Within SevenNet-l3i5 (machine-learned potential), ordered Ta0.5Nb0.5As0.5P0.5 (Cm) is found to have a bulk modulus of 184 GPa.

InGaAlAs3 (P3m1) was studied in GFN1-xTB (tight binding), where its bulk modulus equals 60 GPa.

TaNbP2 (Pmm2) was studied in PET-OMAD-S (machine-learned potential), where its bulk modulus equals 186 GPa.

Within PET-OMAD-S (machine-learned potential), B2 In1 Sb3 (P3m1) is found to have a bulk modulus of 59 GPa.

the Mo-Al compound Mo2Al (Fm-3m) was studied in EAM (force field), where its bulk modulus equals 149 GPa.

Within MACE-MPA-0 (machine-learned potential), AgZn (P4/mmm) (started as P4/mmm) (remark: doubtful) is found to have a bulk modulus of 87 GPa.

Within PBEsol, Al7 Si1 (P4/mmm) is found to have a bulk modulus of 83 GPa.

Within PBEsol, ordered Cd0.5Zn0.5S0.5Se0.5 (P3m1) is found to have a bulk modulus of 63 GPa.

Within SevenNet-0 (machine-learned potential), CuAu-ordered GaP0.5As0.5 is found to have a bulk modulus of 68 GPa.

Within optB88-vdW, monoclinic InSe is found to have a bulk modulus of 26 GPa. Experiment gives it a bulk modulus of 44 GPa (equation-of-state fit).

Within LDA, γ-GaSe (R3m) is found to have a bulk modulus of 31 GPa. In the lab, GaSe (P-6m2) shows a bulk modulus of 34 GPa (give or take 2, by compression).

lithium copper zirconium sulfide (LiCuZr4S8) (F-43m) was studied in SevenNet-l3i5 (machine-learned potential), where its bulk modulus equals 74 GPa.